First-principles data

* ZnK₂Cs₂P₂ (R3̄m, No. 166), (112̄0) biaxial strain, ε = +0.75%: TASK computed direct gap Eg,dir 3.237 eV
* K2LuInO4 (P2/m): WC computed direct gap Eg,dir 2.360 eV
* BSe (R-3m): GAM computed direct gap Eg,dir 3.020 eV
* BaMoSe4 (I41/a): GGA-PBEsol computed direct gap Eg,dir 0.525 eV
* Ga4AlP4Sb (Imm2): LDA computed direct gap Eg,dir 0.716 eV
* BaScF5 (P4/mmm), on the lattice of BaYF5: evGW0@r²SCAN computed direct gap Eg,dir 9.497 eV
* ZnCdGeSe₄ (I4̄, No. 82), under uniaxial strain of +1.2% in the [100] direction: rSCAN computed direct gap Eg,dir 1.270 eV
* YIn₂Sc₃N₆ (Amm2, No. 38): HSE computed direct gap Eg,dir 1.651 eV
* TiSiC₂ (P4̄m2, No. 115), at 15 gigapascals: r²SCAN computed direct gap Eg,dir 0.793 eV
* Cu₂MgSiSeTe₃ (Cm, No. 8), +2.25% (001) biaxial strain, out-of-plane dimension fixed: mTASK computed direct gap Eg,dir 1.780 eV
* Sr2Ta2O7 (Cmcm): HSE computed direct gap Eg,dir 4.462 eV [observed: band gap 4.5 eV]
* HgCd5S3Se3 (P3m1): DD-RSH-CAM computed direct gap Eg,dir 1.590 eV
* PbO (Pmn2₁, No. 31): evGW@r²SCAN computed direct gap Eg,dir 2.520 eV [observed: PbO (P4/nmm): smallest direct gap 2.84 eV (300 K, optical absorption)]
* Pb3ZnSn2Te6 (Amm2): HISS computed direct gap Eg,dir 0.860 eV
* AlGa₂N₂P (Imm2, No. 44), +1.5% (100) biaxial strain, out-of-plane dimension fixed: r²SCAN+D4 computed direct gap Eg,dir 0.482 eV
* ZnHg₂PbTe₄ (Pmm2, No. 25): evGW0@r²SCAN computed direct gap Eg,dir 1.149 eV
* AlB2PAs2 (Imm2), +3.6% uniaxial strain along [010], other dimensions held: TASK computed direct gap Eg,dir 1.856 eV
* gamma-GaSe (R3m, No. 160), applied [112̄0]–[11̄00] shear of +1.5%: HISS computed direct gap Eg,dir 2.283 eV [observed: unstrained GaSe (R3m): band gap 2.1 eV (Photoluminescence)]
* YAgSn2S4 (P2/m), +2% uniaxial strain along [001]: HSE computed direct gap Eg,dir 1.412 eV
* Ruddlesden–Popper Ti₂Sr₃O₇ (I4/mmm, No. 139): optB88-vdW computed direct gap Eg,dir 2.232 eV
* Ga3BP4 (Amm2): HSE computed direct gap Eg,dir 1.571 eV
* Rb2ZrCl2I4 (C2/m), +1.5% biaxial strain in the (001) plane, other dimensions held: HSE computed direct gap Eg,dir 3.030 eV, E_strain 1.147 meV per atom, mean in-plane normal stress in the tension-positive convention 0.292 GPa
* SnCd₂O₄ (Pbam, No. 55), (100) biaxial strain, ε = -2.4%: HSE computed direct gap Eg,dir 2.196 eV, E_strain 11.75 meV per atom, mean in-plane normal stress in the tension-positive convention -6.374 GPa
* In4AlPAs4 (Imm2), at 3 GPa: DD-PBE0 computed direct gap Eg,dir 0.932 eV